Simulation summary

optB88-vdW predicts that PdAu3In in P3m1, No. 156 has a density of states within about 0.2 eV of the Fermi energy of 0.348 states/eV per atom.

r²SCAN gives hafnium diboride (HfB2) in P6/mmm, No. 191 (on the lattice of NbB2) a density of states within about 0.2 eV of the Fermi energy of 0.088 states/eV per atom.

LAK gives fcc Ir in Fm-3m (+1.5% biaxial strain in the (111) plane, other dimensions held) a density of states within about 0.2 eV of the Fermi energy of 0.947 states/eV per atom, a Fermi velocity averaged over the Fermi surface of 7.684 10⁵ m/s, an E(ε) − E(0) of 15.35 meV per atom and an avg. in-plane stress (+ = tension) of 10.90 GPa.

GGA-PBE gives NbMoN2 in P-3m1, No. 164 (+0.8% biaxial strain in the (0001) plane) a density of states within about 0.2 eV of the Fermi energy of 0.412 states/eV per atom, a Fermi velocity averaged over the Fermi surface of 5.717 10⁵ m/s, an E(ε) − E(0) of 2.565 meV per atom and an avg. in-plane stress (+ = tension) of 5.035 GPa.

GGA-PBE gives AuCuSn8 in C222, No. 21 (-1.2% biaxial strain in the (100) plane) a density of states within about 0.2 eV of the Fermi energy of 0.427 states/eV per atom, an E(ε) − E(0) of 2.295 meV per atom and an avg. in-plane stress (+ = tension) of -1.246 GPa.

GGA-PBEsol gives strontium monosilicide (SrSi) in Cmcm, No. 63 (on the lattice of CaSi) a density of states within about 0.2 eV of the Fermi energy of 0.358 states/eV per atom, a Fermi velocity averaged over the Fermi surface of 3.559 10⁵ m/s, an unscreened plasma energy averaged over polarisation directions of 2.541 eV and a direction-averaged ρλ of 32.09 10⁻¹⁶ Ω m².

AM05 gives Fe2Co2PdNi in P4/mmm, No. 123 a density of states within about 0.2 eV of the Fermi energy of 0.984 states/eV per atom, a spin polarization near EF of -70.08 % and a maximum site-projected spin moment of 2.735 Bohr magnetons.

PBE+D3(BJ) predicts that VPtTe4 in P2/m, No. 10 (+2% biaxial strain in the (001) plane) has a density of states within about 0.2 eV of the Fermi energy of 0.648 states/eV per atom, a spin polarization near EF of 50.35 %, a maximum site-projected spin moment of 1.590 Bohr magnetons, an E(ε) − E(0) of 3.675 meV per atom and an avg. in-plane stress (+ = tension) of 1.054 GPa.

AM05 predicts that MgCu3 in Cmmm, No. 65 has a density of states within about 0.2 eV of the Fermi energy of 0.307 states/eV per atom and a Fermi velocity averaged over the Fermi surface of 9.222 10⁵ m/s.

r²SCAN gives Ti3Al5 in Pmmm, No. 47 (-2% uniaxial strain along [100]) a density of states within about 0.2 eV of the Fermi energy of 0.511 states/eV per atom.

GGA-PBE gives L10 NiFe a density of states within about 0.2 eV of the Fermi energy of 0.638 states/eV per atom, a Fermi velocity averaged over the Fermi surface of 4.685 10⁵ m/s, a spin polarization near EF of -44.28 % and a maximum site-projected spin moment of 2.633 Bohr magnetons. In the lab, Fe0.5Ni0.5 (alloy, Fm-3m) shows an ordered moment of 2.54 μB (single crystal, for Fe, 300 K, disordered, neutron scattering).

LDA gives L12 Fe3Pt a density of states within about 0.2 eV of the Fermi energy of 1.388 states/eV per atom, a spin polarization near EF of -10.32 % and a maximum site-projected spin moment of 2.370 Bohr magnetons. In experiments on it, the ordered moment is 2.7 μB (for Fe).

r2SCAN+rVV10 gives InPbAsI2 in P-6m2 (on the lattice of YPbAsI2) (remark: doubtful) a density of states within about 0.2 eV of the Fermi energy of 0.154 states/eV per atom.

SCAN predicts that BaSrNb2O6 in P4/mmm (+6.75% shear strain between [110] and [001]) has a density of states within about 0.2 eV of the Fermi energy of 0.258 states/eV per atom.

PBE+rVV10L predicts that ordered Sr0.5Ca0.5TaO3 in I-42m, No. 121 (+3% biaxial strain in the (110) plane) has a density of states within about 0.2 eV of the Fermi energy of 0.274 states/eV per atom.

GGA-PBEsol gives TaNbRu2Co2 in Imm2 (-1% uniaxial strain along [010]) a density of states within about 0.2 eV of the Fermi energy of 1.344 states/eV per atom, an E(ε) − E(0) of 1.345 meV per atom and a uniaxial stress σ (positive in tension) of -2.970 GPa.

GGA-PBEsol gives rock salt tin antimonide in Fm-3m, No. 225 (+0.5% uniaxial strain along [001]) a density of states within about 0.2 eV of the Fermi energy of 0.450 states/eV per atom, a Fermi velocity averaged over the Fermi surface of 13.53 10⁵ m/s, an E(ε) − E(0) of 0.321 meV per atom and a uniaxial stress σ (positive in tension) of 0.700 GPa.

PBEsol+SOC predicts that WAg in Pm-3m, No. 221 has a density of states within about 0.2 eV of the Fermi energy of 1.176 states/eV per atom and a Fermi velocity averaged over the Fermi surface of 3.574 10⁵ m/s.

GGA-PBE gives MoV4C5 in R-3m (at 8 GPa) a density of states within about 0.2 eV of the Fermi energy of 0.568 states/eV per atom.

GGA-PBEsol predicts that MnSn2 in I4/mcm (-1.5% biaxial strain in the (100) plane) has a density of states within about 0.2 eV of the Fermi energy of 0.556 states/eV per atom, a spin polarization near EF of -33.72 %, a maximum site-projected spin moment of 2.103 Bohr magnetons and an avg. in-plane stress (+ = tension) of -3.657 GPa. Measurements on unstrained MnSn2 (I4/mcm) find an ordered moment of 2.33 μB (for Mn).

AM05 gives Sb4AlP2As3 in I-4m2, No. 119 a density of states within about 0.2 eV of the Fermi energy of 0.392 states/eV per atom.

GGA-PBEsol gives BaPt5 in P6/mmm, No. 191 (+1% biaxial strain in the (11-20) plane) a density of states within about 0.2 eV of the Fermi energy of 0.632 states/eV per atom, an E(ε) − E(0) of 3.575 meV per atom and an avg. in-plane stress (+ = tension) of 2.861 GPa.

WC gives CsCl-type ZrOs a density of states within about 0.2 eV of the Fermi energy of 0.206 states/eV per atom and a Fermi velocity averaged over the Fermi surface of 9.333 10⁵ m/s.

GGA-PBE gives VSi3C4 in P3m1 a density of states within about 0.2 eV of the Fermi energy of 0.238 states/eV per atom, a spin polarization near EF of -16.43 % and a maximum site-projected spin moment of 0.548 Bohr magnetons.

TPSS predicts that AlSr2VO6 in P4/mmm, No. 123 has a density of states within about 0.2 eV of the Fermi energy of 0.089 states/eV per atom.

GGA-PBEsol gives BaAl2PbO6 in P4/mmm a density of states within about 0.2 eV of the Fermi energy of 0.454 states/eV per atom.

LAK gives Hf5C2N3 in R-3m, No. 166 (-1.2% biaxial strain in the (0001) plane) a density of states within about 0.2 eV of the Fermi energy of 0.213 states/eV per atom.

GGA-PBE gives V3PdCu3Zn in P4mm, No. 99 a density of states within about 0.2 eV of the Fermi energy of 0.654 states/eV per atom.

GGA-PBEsol predicts that CaMnFeP2 in I-4m2, No. 119 has a density of states within about 0.2 eV of the Fermi energy of 0.852 states/eV per atom.

RPBE predicts that Cu3Al2 in C2/m (+1.5% biaxial strain in the (001) plane, other dimensions held) has a density of states within about 0.2 eV of the Fermi energy of 0.219 states/eV per atom, an E(ε) − E(0) of 5.171 meV per atom and an avg. in-plane stress (+ = tension) of 3.902 GPa.

GGA-PBE predicts that Sr2NbTiO6 in I4/m, No. 87 has a density of states within about 0.2 eV of the Fermi energy of 0.223 states/eV per atom.

rSCAN gives CoNiCu2 in P3m1 a density of states within about 0.2 eV of the Fermi energy of 0.712 states/eV per atom, a Fermi velocity averaged over the Fermi surface of 4.069 10⁵ m/s, a spin polarization near EF of -58.44 % and a maximum site-projected spin moment of 1.980 Bohr magnetons.